TASK run on BaBi2S6 (P-31m) finished: directional harmonic mean hole mass ⟨1/mh*⟩⁻¹ = 1.988 m_0
GGA-PBEsol run on K2TeS3 (Cc) finished: directional harmonic mean hole mass ⟨1/mh*⟩⁻¹ = 3.921 m_0
HLE16 run on MnAlSi (Pnma) (remark: doubtful) finished: directional harmonic mean hole mass ⟨1/mh*⟩⁻¹ = 1.498 m_0
TASK run on RbInS2 (I4/mcm) finished: directional harmonic mean hole mass ⟨1/mh*⟩⁻¹ = 0.991 m_0
r²SCAN run on HgZn4S4Se (Imm2) finished: directional harmonic mean hole mass ⟨1/mh*⟩⁻¹ = 0.370 m_0
GGA-PBEsol run on Cs2NaSbSe4 (I-42m) (remark: doubtful) finished: directional harmonic mean hole mass ⟨1/mh*⟩⁻¹ = 1.739 m_0
GGA-PBEsol run on Cd2Si2P3Sb (C2) finished: directional harmonic mean hole mass ⟨1/mh*⟩⁻¹ = 0.184 m_0, VRH shear modulus G = 34.35 GPa, isotropic Young's modulus in the Voigt–Reuss–Hill (VRH) scheme = 88.94 GPa, Voigt-Reuss-Hill Poisson ratio ν_VRH = 0.295, aggregate compressional wave velocity VP = 5.118 km s⁻¹
GGA-PBEsol run on Li2AgSO4F (P-42m) finished: directional harmonic mean hole mass ⟨1/mh*⟩⁻¹ = 1.373 m_0, ω_max(Γ) of the simulation cell = 1080 cm-1
r2SCAN+D3(BJ)-ATM run on ScInO3 (Pmn21) (remark: doubtful) finished: directional harmonic mean hole mass ⟨1/mh*⟩⁻¹ = 1.911 m_0
r²SCAN run on Ca4TaNbN6 (C2) finished: directional harmonic mean hole mass ⟨1/mh*⟩⁻¹ = 0.564 m_0
GGA-PBEsol run on PbCdTe2 (Pmc21) finished: directional harmonic mean hole mass ⟨1/mh*⟩⁻¹ = 0.434 m_0
GGA-PBEsol run on Cu2Sc2S3Te (C2) finished: directional harmonic mean hole mass ⟨1/mh*⟩⁻¹ = 0.296 m_0, VRH shear modulus G = 36.01 GPa, isotropic Young's modulus in the Voigt–Reuss–Hill (VRH) scheme = 93.47 GPa, ω_max(Γ) of the simulation cell = 377.6 cm-1, Voigt-Reuss-Hill Poisson ratio ν_VRH = 0.298, aggregate compressional wave velocity VP = 5.101 km s⁻¹
PBEsol+D3(BJ) run on Rb2NaAlH6 (Fm-3m) finished: directional harmonic mean hole mass ⟨1/mh*⟩⁻¹ = 0.944 m_0
GGA-PBEsol run on half-Heusler TiCoSb, -0.75% (001) biaxial strain finished: directional harmonic mean hole mass ⟨1/mh*⟩⁻¹ = 0.772 m_0, elastic strain energy = 2.022 meV per atom, average in-plane stress (σxx + σyy)/2 (tensile > 0) = -2.460 GPa; vs experimental value: unstrained TiCoSb (half-Heusler C1b, F-43m): hole mass 0.59 m_e (single crystal, light holes, ARPES)
r2SCAN+D3(BJ) run on GaBP2 (R3m) finished: directional harmonic mean hole mass ⟨1/mh*⟩⁻¹ = 0.259 m_0
DFT-LDA run on LuScCCl2 (P2/m) finished: directional harmonic mean hole mass ⟨1/mh*⟩⁻¹ = 0.762 m_0
r2SCAN+rVV10 run on GaAlTeS (P3m1) (remark: doubtful) finished: directional harmonic mean hole mass ⟨1/mh*⟩⁻¹ = 0.260 m_0
DFT-LDA run on InAl3P2Sb2 (Amm2) (remark: doubtful: the gap is so narrow that the bands may be inverted) finished: directional harmonic mean hole mass ⟨1/mh*⟩⁻¹ = 0.150 m_0
r2SCAN+D3(BJ)-ATM run on Ac2Lu2TeS5 (Amm2) finished: directional harmonic mean hole mass ⟨1/mh*⟩⁻¹ = 0.620 m_0, energy of mixing ΔE_mix (reference states: AcLuS3 and AcLuTe3, both in space group Cmcm) = 60.93 meV per atom
DFT-LDA run on HfZrGe2O8 (Cmmm) finished: directional harmonic mean hole mass ⟨1/mh*⟩⁻¹ = 1.674 m_0
TASK run on half-Heusler HfPtGe (F-43m) finished: directional harmonic mean hole mass ⟨1/mh*⟩⁻¹ = 0.283 m_0
r²SCAN run on NaCaAt3 (P63/mmc) finished: directional harmonic mean hole mass ⟨1/mh*⟩⁻¹ = 0.876 m_0
GGA-PBEsol run on Li4Zn4As3P (Cm) finished: directional harmonic mean hole mass ⟨1/mh*⟩⁻¹ = 0.170 m_0, VRH shear modulus G = 39.91 GPa, isotropic Young's modulus in the Voigt–Reuss–Hill (VRH) scheme = 99.32 GPa, ω_max(Γ) of the simulation cell = 326.0 cm-1, energy of mixing ΔE_mix (reference states: LiZnAs and LiZnP, both in space group P63mc) = 3.123 meV per atom, Voigt-Reuss-Hill Poisson ratio ν_VRH = 0.244
SG4 run on Sn4RuP4 (P1) finished: directional harmonic mean hole mass ⟨1/mh*⟩⁻¹ = 0.695 m_0
optB88-vdW run on BaAg2F8 (I422) (remark: doubtful) finished: directional harmonic mean hole mass ⟨1/mh*⟩⁻¹ = 3.689 m_0
vdW-DF-cx run on Ca2BiI (R-3m) finished: directional harmonic mean hole mass ⟨1/mh*⟩⁻¹ = 0.376 m_0
r²SCAN run on Na2AgF3 (Immm) finished: directional harmonic mean hole mass ⟨1/mh*⟩⁻¹ = 2.013 m_0
MGGAC run on AgBO2 (Cc) (remark: doubtful) finished: directional harmonic mean hole mass ⟨1/mh*⟩⁻¹ = 1.079 m_0
GGA-PBEsol run on CdZn5S5Se (P3m1) finished: directional harmonic mean hole mass ⟨1/mh*⟩⁻¹ = 0.405 m_0, VRH shear modulus G = 29.29 GPa, isotropic Young's modulus in the Voigt–Reuss–Hill (VRH) scheme = 77.39 GPa, elastic tensor component C11 = 112.2 GPa, elastic tensor component C12 = 54.81 GPa
GGA-PBEsol run on Ba3SrSn2S8 (C2) finished: directional harmonic mean hole mass ⟨1/mh*⟩⁻¹ = 0.835 m_0, VRH shear modulus G = 16.18 GPa, isotropic Young's modulus in the Voigt–Reuss–Hill (VRH) scheme = 41.59 GPa, ω_max(Γ) of the simulation cell = 344.6 cm-1, energy of mixing ΔE_mix (reference states: Sr2SnS4 and Ba2SnS4, both in space group Ama2) = -1.661 meV per atom, Voigt-Reuss-Hill Poisson ratio ν_VRH = 0.285
OFR2 run on CsRbAuCl (F-43m) finished: directional harmonic mean hole mass ⟨1/mh*⟩⁻¹ = 1.669 m_0
r²SCAN run on YGaP2 (P-4m2) finished: directional harmonic mean hole mass ⟨1/mh*⟩⁻¹ = 0.703 m_0